DFT-PBEsol predicts that SnPb₃STeSe₂ (Pmm2) ([100] axis strained uniaxially by -1%) has a mean atomic volume of 29 A^3/atom.
HSE06+D3 predicts that GaSBr (C2/m) has a mean atomic volume of 28 A^3/atom.
DFT-r2SCAN gives Ba3Ca (P4/mmm) a mean atomic volume of 60 A^3/atom.
DFT-r2SCAN predicts that CsLiHgSe₂ (I4̄m2) has a mean atomic volume of 29 A^3/atom.
Experimentally, CaAl2Ge2 (P-3m1) has a volume of 21.68 Å³/atom (293 K, diffraction). r2SCAN+rVV10 gives CaAl2Ge2 (P-3m1) a mean atomic volume of 21 A^3/atom.
DFT-r2SCAN gives Ti₆Ga₂O (Fm3̄m) a mean atomic volume of 15 A^3/atom.
OFR2 predicts that Nb₄C₃N (Fmm2) has a mean atomic volume of 11 A^3/atom.
MS2 gives MgPt₂In (P4/mmm) a mean atomic volume of 16 A^3/atom.
DFT (LDA) gives Ca₂MgTe₃ (P3̄m1) a mean atomic volume of 29 A^3/atom.
PET-OMat-S (machine-learned potential) gives Ti₂LiAl₃ (Cmmm) a mean atomic volume of 16 A^3/atom.
DFT-r2SCAN gives CdZnSnSe₄ (I4̄) (+2% (001) biaxial strain) a mean atomic volume of 28 A^3/atom.
DFT (LDA) gives Ge₅SSe₃Te (R3m) a mean atomic volume of 22 A^3/atom.
In experiments on SrTiO3 (Pm-3m), the volume is 11.85 Å³/atom (diffraction). DFT-PBEsol gives SrTiO₃ (R3̄) a mean atomic volume of 13 A^3/atom.
vdW-DF3-opt2 gives VMo2Mn (F-43m) a mean atomic volume of 14 A^3/atom.
Experiment gives unstrained NaGaO2 (Pna21) a volume of 13.12 Å³/atom (diffraction). r2SCAN+rVV10 gives NaGaO₂ (R3̄m) (+3% (0001) biaxial strain) a mean atomic volume of 11 A^3/atom.
BLYP gives YRh2Zn3 (P6/mmm) a mean atomic volume of 17 A^3/atom.